DFT results

AgSc2AsSe2 (I-4m2) (+3% uniaxial strain along [100]) was studied in DFT-r2SCAN, where its ε(0) equals 10.

V2SSe2Te (P3m1) was studied in r²SCAN+D3(BJ), where its D_calc equals 5.477 g/cm3, its average nearest-neighbor distance equals 2.484 angstrom, its lattice constant a equals 3.425 angstrom, its c lattice constant equals 12.52 angstrom and its average distance from the V site to its 6 nearest neighbors equals 2.520 angstrom.

α-Sn (Fd-3m) (+3% biaxial strain in the (001) plane) was studied in DFT-r2SCAN, where its cell volume per atom equals 37 Å3/atom. Measurements on unstrained Sn (Fd-3m) find a volume of 34.19 Å³/atom (diffraction).

Within r²SCAN+rVV10, Au1 Ni1 Sn1 (#139) (uniaxially strained by -0.75% along [100]) is found to have a calculated energy gap of 0.0 eV.

Within DFT-PBEsol, zinc silicate phase III (biaxially strained by +1% in the (010) plane, cell otherwise fixed) is found to have an ε(0) of 7. Experiment gives unstrained Zn2SiO4 (willemite, R-3) a static permittivity of 6.6 (ceramic, millimetre-wave frequency).

Within GLLB-SC, MgZnCd2Te4 (Cm) (-1.5% biaxial strain in the (010) plane) is found to have a calculated smallest direct gap of 1.898 eV.

Within DFT-r2SCAN, Mo1 Si1 W1 (#59) is found to have a ρ(300 K) of 25 μΩ-cm.

Within DFT-r2SCAN, Co1 Y3 Zn2 (#123) is found to have an isotropic aggregate VS of 2.584 km/s and an elastic Debye temperature θD of 306.9 K.